Calculated properties

According to SG4, the cobalt palladium selenide CoPd2Se4 in C2/m has a mean atomic volume of 17.2 Å3/atom.

According to mBEEF, InHg2AgSe3S in Cm has a mean atomic volume of 28.1 Å3/atom.

According to PET-OMat-S (machine-learned potential), intermetallic NbFe2In in Fm-3m has a mean atomic volume of 14.5 Å3/atom.

At the r²SCAN level, ordered In1.25Ga0.25Al0.5NP in Pm shows a mean atomic volume of 18.4 Å3/atom.

At the GGA-PBEsol level, intermetallic CoCu6 in R-3m shows a mean atomic volume of 11.2 Å3/atom.

According to GGA-PBEsol, ordered YSc2In0.5Ga0.5C in I4/mmm has a mean atomic volume of 19.5 Å3/atom.

According to GGA-PBEsol, SmN in Fm-3m has a mean atomic volume of 15.2 Å3/atom. When it is measured, the volume is 16.08 Å³/atom (diffraction).

According to MACE-MPA-0 (machine-learned potential), intermetallic Nb5Mo in Cmmm has a mean atomic volume of 17.7 Å3/atom.

At the GGA-PBEsol level, the strontium iron selenide SrFe2Se4 in I4/m shows a mean atomic volume of 21.2 Å3/atom.

According to PET-MAD-S 1.6 (machine-learned potential), Ba4N4ClF in C2 has a mean atomic volume of 22.6 Å3/atom.

At the SevenNet-0 (machine-learned potential) level, the indium bismuth telluride InBiTe in Pnma shows a mean atomic volume of 37.8 Å3/atom.

According to LDA, BiAl3O6 in C2 has a mean atomic volume of 13.3 Å3/atom.

At the MACE-MPA-0 (machine-learned potential) level, Al12AgCuPt2Ru2 in I4mm shows a mean atomic volume of 17.5 Å3/atom.

According to MACE-MPA-0 (machine-learned potential), BiCaS2Cl in C2/m has a mean atomic volume of 27.5 Å3/atom.

At the SevenNet-l3i5+D3(BJ) (machine-learned potential) level, zirconium silicon telluride in P4/nmm (remark: doubtful: it relaxed to a cell whose proportions differ from the given one's by over 8%) shows a mean atomic volume of 20.3 Å3/atom. Measurements on ZrSiTe (P4/nmm) find a volume of 21.66 Å³/atom (295 K, diffraction).

At the r²SCAN level, the scandium rhodium platinum boride Sc2Rh4Pt2B in I4/mmm shows a mean atomic volume of 14.3 Å3/atom.